Computed values

## Ba2CuS3 (space group Cmcm)
DFT-r2SCAN results
volume: 28 Å^3/atom

## RhGeS (space group #14)
DFT-r2SCAN results
volume: 16 Å^3/atom

## LiCa4In3 (space group #229)
DFT-r2SCAN results
volume: 28 Å^3/atom

## SrZnB2O5 (space group C2)
DFT-r2SCAN results
volume: 12 Å^3/atom

## Fe4GeAs3 (space group R3)
DFT-r2SCAN results
volume: 15 Å^3/atom

## Cd5TeSe4 (space group P3m1)
r2SCAN+rVV10 results
volume: 30 Å^3/atom

## Cu2BeSnS4 (space group #82)
DFT-r2SCAN results
volume: 18 Å^3/atom

## Sc7Ga2Te2 (space group #12)
r2SCAN+rVV10 results
volume: 22 Å^3/atom

## RbAlF4 (space group P4/mbm)
r2SCAN+rVV10 results
volume: 13 Å^3/atom
experiment: volume = 13.74 Å³/atom (diffraction)

## Ca4PdAu (space group Pmn21)
DFT-r2SCAN results
volume: 28 Å^3/atom

## V2O3F3 (space group #1)
r2SCAN+U results
volume: 12 Å^3/atom

## CaGa2Te4 (space group Cccm)
DFT-r2SCAN results
volume: 32 Å^3/atom